Simulation summary

We ran SevenNet-l3i5 (machine-learned potential) on AgSn2AsBr2 (#187) and found that its atomic volume is 29 Å3/atom.
We ran GGA-PBEsol on PtPdNi2 (#12) and found that its net spin moment is 0.5 μB/atom.
When AlBP2 (#156) is calculated with r2SCAN+D3(BJ), the computed direct gap Eg,dir is 1.633 eV.
We ran AM05 on WGeO4 (#65) (remark: without LO-TO splitting) and found that its top zone-centre optical mode is 672 cm⁻¹.
When Li3Cd2VO6 (C2/m) is calculated with PBE+U, the net spin moment is 0.0 μB/atom.
We ran GGA-PBEsol on Mg3Zn4O7 (Cm) (Cm order with 52% unlike pairs) and found that its relative energy taking the Cm atomic ordering with 48% unlike-species pairs as zero is -0.501 meV atom⁻¹.
When PbNdV2O5 (P4/mmm) is calculated with CHGNet 0.3.0 (machine-learned potential), the atomic volume is 14 Å3/atom.
When a sheet of Bi2Se3 is calculated with HSE06@PBE, the computed band gap is 1.7 eV.
When ZrSSe (P3m1) (on the lattice of SnSSe) is calculated with HSE, the computed direct gap Eg,dir is 1.967 eV.
When rutile VO2 is calculated with GGA-PBE, the density of electronic states g(E) within roughly 0.2 eV on either side of the Fermi level is 0.514 states/eV per atom, the DOS spin polarization near EF is 96.52 % and the maximum spin magnetic moment on a single atom is 1.051 μ_B.
When In5GaP5Sb (#156) (lattice fixed to that of In5GaAs5Sb) is calculated with PET-MAD-S 1.6 (machine-learned potential), the arithmetic mean of the Voigt and Reuss shear moduli is 28.63 GPa, the Hill-averaged Young's modulus is 70.04 GPa, the C11 is 79.67 GPa, the C12 is 24.59 GPa, the C13 is 18.03 GPa and the C33 is 99.96 GPa.
When NiCuAl2 (#123) (biaxially strained by +3.6% in the (001) plane) is calculated with PW91 (remark: without LO-TO splitting), the top zone-centre optical mode is 386 cm⁻¹.
We ran GGA-PBEsol on NbCrCN (#156) ((11-20) biaxial strain, ε∥ = +3%, ε⊥ = 0) and found that its density of electronic states g(E) within roughly 0.2 eV on either side of the Fermi level is 0.207 states/eV per atom, its strain energy is 41.62 meV atom⁻¹ and its average in-plane stress (tensile positive) is 22.17 GPa.
When Cd2Zn2S3Se (#156) (+3.6% uniaxial deformation along [1-100]) is calculated with Stillinger-Weber (force field), the atomic volume is 23 Å3/atom.
We ran rev-vdW-DF2 on HfTiNb2Si4 (#47) and found that its atomic volume is 16 Å3/atom.
We ran MACE-MPA-0 (machine-learned potential) on SrCaSn2O6 (#51) (Pmma ordering, 67% unlike pairs) and found that its largest normal-mode wavenumber at the simulation cell's Brillouin-zone center is 702.6 cm⁻¹ and its energy relative to the ordered Imm2 structure is 4.643 meV atom⁻¹.
When CdZn3O4 (#8) is calculated with MACE-MPA-0 (machine-learned potential), the bulk modulus B is 113 GPa.
When BeNi2O4 (#227) is calculated with PBE+U, the enthalpy of formation is -1.5 eV atom⁻¹.
When La2RuInO6 (#225) is calculated with SevenNet-l3i5 (machine-learned potential), the atomic volume is 14 Å3/atom.
When BiF5 (I4/m) is calculated with PBE+D3(BJ) (remark: without LO-TO splitting), the top zone-centre optical mode is 563 cm⁻¹. Experimentally, it has a highest zone-centre phonon of 618 cm⁻¹ (powder, 293 K, infrared spectroscopy).
We ran GGA-PBEsol on Sr2ScMnO5F (#47) (remark: not the ground state) and found that its atomic volume is 12 Å3/atom.
When LiCuBi (#216) is calculated with PET-OMat-S (machine-learned potential), the atomic volume is 21 Å3/atom.
We ran GGA-PBE on L10 NiCu (P4/mmm) (-2.4% biaxial strain in the (001) plane, other dimensions held) (remark: doubtful) and found that its density of electronic states g(E) within roughly 0.2 eV on either side of the Fermi level is 1.040 states/eV per atom.
We ran LAK on CdHgSe2 (#160) (remark: doubtful: it includes the strain energy of another functional's geometry) and found that its enthalpy of formation is -0.4 eV atom⁻¹.
When Pd2GeSi (#25) is calculated with GGA-PBEsol, the computed band gap is 0.0 eV.
When Ge2VSbSe5 (#156) is calculated with rVV10, the mass per unit volume is 5.458 g/cc, the avg. NN distance rNN is 2.730 angstrom, the a is 3.973 angstrom, the c-axis length is 15.86 angstrom and the avg. 1NN shell distance (Se site) is 2.790 angstrom.
When trigonal Te (pressurized to 4 GPa) is calculated with PBE+D3(BJ), the computed band gap is 0.0 eV. In experiments on Te (P3121) at ambient pressure, the band gap is 0.34 eV (300 K).
We ran DFT-LDA on Hg6PAs3 (#166) and found that its atomic volume is 25 Å3/atom.
We ran PET-OMat-S (machine-learned potential) on Cd2SeTe (#156) and found that its total-energy difference E − E_R3m is 0.87 meV atom⁻¹.
When CdSnO2 (#74) is calculated with PBE+D3(BJ), the enthalpy of formation is -1.1 eV atom⁻¹.
We ran HSE06@PBE on GaAl4P5 (Imm2) (on the lattice of GaAl4As5) and found that its computed band gap is 2.5 eV.
We ran WC on Cs2TaNbO6 (#25) (remark: doubtful) and found that its hole conductivity effective mass (directional harmonic mean) is 1.579 m0.